DFT results

[PBEsol] AlTaO4 (space group C2/m), (100) surface, 17.4 Å film: valence band maximum below the vacuum level = 7.62 eV
[revTPSS] 2H-WS2 (space group P63/mmc), sheet, 1 layer: valence band maximum below the vacuum level = 5.74 eV; vs measured: WS2 (R3m): ionisation energy = 5.74 eV (film, 1 layer)
[HSE06@PBE] gallium(II) sulfide (space group #160), 2D form, 3 ML: valence band maximum below the vacuum level = 6.27 eV; vs measured: GaS (P63/mmc): ionisation energy = 6.5 eV
[PBEsol] antifluorite potassium sulphide, (111) slab, 17.0-Å-thick slab: valence band maximum below the vacuum level = 3.27 eV
[PBEsol+D3(BJ)] quartz (silicon dioxide) (space group #154), (0001) slab, 9.1-Å-thick slab: valence band maximum below the vacuum level = 8.36 eV; vs measured: SiO2 (amorphous): ionisation energy = 9.4 eV
[HSEsol] hexagonal sodium bismuthide (space group #194), (0001) slab, 9.6-Å-thick slab: valence band maximum below the vacuum level = 3.15 eV
[PBEsol] potassium yttrium silver oxide KY2AgO4 (space group #12), (010) slab, 6.8-Å-thick slab: valence band maximum below the vacuum level = 4.10 eV
[LDA] CdZnPF (space group #187), (11-20) slab, 8.1-Å-thick slab: valence band maximum below the vacuum level = 5.39 eV